DFT results

Task: estimate the revPBE result for LuNiC₂ (Amm2).
Answer: volume 11.8 Å³ per atom

Task: estimate the r2SCAN0 result for magnetoplumbite (lead hexaferrite).
Answer: energy of formation -1.99 eV per atom

Q: What does optB86b-vdW give for defect chalcopyrite mercury selenogallate?
A: The lattice constant a is 5.773 Å and the lattice constant c is 10.893 Å.
Experimentally, it has a = 5.7 Å.

Task: estimate the PBE0 result for C15 HfV2 (Fd-3m).
Answer: elastic constant C33 226 GPa, elastic constant C44 62.3 GPa and elastic constant C66 81.0 GPa
In experiments on it, the C44 is 17 GPa (Laves C15, 200 K).

Task: estimate the LAK result for Ba2SmInTe5 (Cmc21).
Answer: lattice constant a 4.662 Å, lattice constant b 21.032 Å and lattice constant c 14.574 Å
Experimentally, it has a = 4.535, b = 20.151, c = 14.086 Å (153 K, diffraction, on the paper's own axes).

Task: estimate the PBE result for cubic thallium sesquioxide.
Answer: energy of formation -0.64 eV per atom
Experimentally, Tl2O3 (Ia-3) has a formation enthalpy of -394.6 kJ/mol (Mn2O3 type (D5_3), 298 K).

Q: What does LDA give for dilithium metasilicate (Li₂SiO₃) (Cmc2₁)?
A: The energy of formation is -2.83 eV per atom.
Experiment gives it a formation enthalpy of -1648.1 kJ/mol (298 K).

Task: estimate the B3LYP result for K4Ge(P2S6)2 (C2/c) (remark: it relaxed far from the starting structure).
Answer: lattice constant a 13.702 Å, lattice constant b 8.331 Å, lattice constant c 24.596 Å and cell angle β 104.44 degrees

Q: What does PBEsol give for osmium tetraoxide (OsO₄) (C2/c)?
A: The volume is 18.3 Å³ per atom.
Experiment gives OsO4 (C2) a volume of 16.43 Å³/atom (diffraction).

Q: What does r2SCANh give for β-lithium metagallate?
A: The volume is 10.6 Å³ per atom.
As measured, it has a volume of 10.75 Å³/atom (diffraction).

Q: What does revPBE give for cubic boron monoarsenide (F4̄3m)?
A: The static permittivity is 10.0.

Task: estimate the optB88-vdW result for scheelite-type barium tungsten oxide.
Answer: computed least direct gap 4.68 eV